Calculated properties

HgGeBi2 (P3m1, No. 156), using the HgSiBi2 cell parameters | LDA (VWN) | electronic density of states near the Fermi level (within about 0.2 eV): 0.499 states/eV per atom | ⟨vF⟩: 4.714 10⁵ m/s
germanium carbide (P6_3/mmc, No. 194), at 0.5 GPa | r2SCAN+D3(BJ) | calculated band gap: 0.60 eV
ordered Zr0.5Ti0.5Se2 (P2/c, No. 13) | PET-OMat-S (machine-learned potential) | mean atomic volume: 25.7 Å3/atom; vs observed: Zr0.5Ti0.5Se2 (P2/m): volume 23.13 Å³/atom (diffraction)
Mo2ReS3Se3, sheet, -1% biaxial strain in its plane | PBE (remark: doubtful) | work function Φ: 3.99 eV
SnCdSeTe (Pm) | PET-MAD-S 1.6 (machine-learned potential) (remark: doubtful: it includes the strain energy of another functional's geometry) | enthalpy of formation: -0.42 eV/atom
ordered W0.5Mo0.5S3 (Amm2, No. 38), (001) in-plane biaxial strain of +4.5% | GFN1-xTB (tight binding) (remark: doubtful: it relaxed to a cell whose proportions differ from the given one's by over 8%) | electronic density of states near the Fermi level (within about 0.2 eV): 0.191 states/eV per atom | strain-induced change in total energy: 43.45 meV per atom | average in-plane stress (σxx + σyy)/2 (tensile > 0): 6.959 GPa
IrOsSe4 (P2/m, No. 10) | optB88-vdW | electronic density of states near the Fermi level (within about 0.2 eV): 1.003 states/eV per atom
RbGaCuAs2 (P-4m2) | LDA | a: 3.871 angstrom | cell parameter along the c axis: 8.399 angstrom | theoretical density: 4.864 g/cc | mean nearest-neighbor separation: 2.638 angstrom | minimum first-shell distance around Rb: 3.286 angstrom | longest Rb bond length in the first coordination shell: 3.286 angstrom